Calculations on AgCdF3 in Pm-3m with HSE06 yield a calculated Eg of 2.79 eV.

Calculations on CCl3F3Si in C2/m with DSH yield a calculated Eg of 10.83 eV.

Calculations on GaPd2SbTi2 in Pmn2_1 with PBEsol (remark: doubtful: it relaxed to a cell whose proportions differ from the given one's by over 8%) yield a volume of 18.2 A^3/atom.

With MS2, we obtain for Se4SnTa2 in Imm2 (remark: doubtful: it includes the strain energy of another functional's geometry) an E_form of -0.69 eV/atom.

Measurements on SiSe2 (Ibam) find a volume of 28.25 Å³/atom (diffraction). With SevenNet-0 (machine-learned potential), we obtain for SiSe2 in C2 a volume of 33.5 A^3/atom.

Calculations on C26H16O2 in P2_1/c (P = 1.5 GPa) with HSE06+D3 yield a longest H–X distance (X = first-shell neighbor) of 1.083 Å and a relative volume change of -9.896 %.

With r2SCAN+rVV10+SOC, we obtain for AlOBr in Pmmn a mh* (harmonic average over directions) of 1.090 m0.

With r2SCAN, we obtain for Cl2FeH4O2 in C2/m (uniaxial [001] strain of -1.5%) a longest Fe–X distance (X = first-shell neighbor) of 2.076 Å and an average transverse strain of 0.341 %.